Q: What does MACE-MPA-0 (machine-learned potential) give for intermetallic BaSrCu2Ga2 (space group P-3m1, trigonal)?
A: The shear modulus (Hill average) is 15.48 GPa, the Young's modulus (Hill average) is 40.73 GPa, the elastic constant C11 is 61.04 GPa, the elastic constant C12 is 35.26 GPa, the elastic constant C13 is 26.86 GPa and the elastic constant C33 is 42.02 GPa.

Q: What does r2SCAN give for Co2Ge2Si (space group P-3m1)?
A: The formation energy is -0.07 eV per atom.

Task: estimate the HISS result for anti-CdI2-type Ti2O (space group P-3m1) (+1% uniaxial strain along [1-100]).
Answer: density of states within about 0.2 eV of the Fermi level 0.229 states/eV per atom, mean Fermi velocity 5.502 10⁵ m/s, energy relative to the unstrained cell 1.165 meV/atom and uniaxial stress, positive in tension 3.286 GPa

Q: What does LDA give for Ge2STe (space group Cm) (-1% biaxial strain in the (001) plane)?
A: The volume is 22.2 Å³ per atom.

In the lab, unstrained NiTiO3 (R-3) shows an ordered moment of 2.3 μB (for Ni, neutron diffraction).
Task: estimate the PBEsol result for ilmenite NiTiO3 (space group R-3) (-1.5% uniaxial strain along [0001], other dimensions held) (remark: not the ground state).
Answer: largest spin moment on one atom 1.498 μB, energy relative to the unstrained cell 1.934 meV/atom and uniaxial stress, positive in tension -4.263 GPa

Task: estimate the SevenNet-0 (machine-learned potential) result for NaMgBN2 (space group I-4m2, tetragonal).
Answer: bulk modulus 73 GPa

As measured, FePd3 (Pm-3m) has a formation enthalpy of -63.99 kJ/mol (high-temperature direct synthesis calorimetry).
Task: estimate the RPA@PBEsol result for FePd3 (space group I4/mmm) (remark: doubtful: it includes the strain energy of another functional's geometry).
Answer: formation energy -0.19 eV per atom

Q: What does MS0 give for Zr2CN (space group Pmmn, orthorhombic) (cell parameters taken from Nb2CN)?
A: The density of states within about 0.2 eV of the Fermi level is 0.178 states/eV per atom.

Task: estimate the r2SCAN result for the yttrium gallium germanide YGa2Ge2 (space group P-3m1, trigonal) (cell parameters taken from YAl2Ge2).
Answer: phonon-limited resistivity at 300 K 38.7 μΩ cm

Task: estimate the r2SCAN result for In2GaAlO6 (space group P-6m2) (+0.8% biaxial strain in the (0001) plane).
Answer: energy relative to the unstrained cell 1.517 meV/atom and mean in-plane stress, positive in tension 2.618 GPa

Q: What does HSE06 give for CrAl5 (space group P6322)?
A: The density of states within about 0.4 eV of the Fermi level is 0.185 states/eV per atom.

Q: What does r2SCAN give for intermetallic Pt2IrZn (space group Cmmm, orthorhombic) (cell parameters taken from Pt2NiZn)?
A: The density of states within about 0.2 eV of the Fermi level is 0.608 states/eV per atom, the mean Fermi velocity is 5.912 10⁵ m/s, the Drude plasma energy (mean over directions) is 7.615 eV and the resistivity times mean free path, ρλ (mean over directions) is 6.370 10⁻¹⁶ Ω m².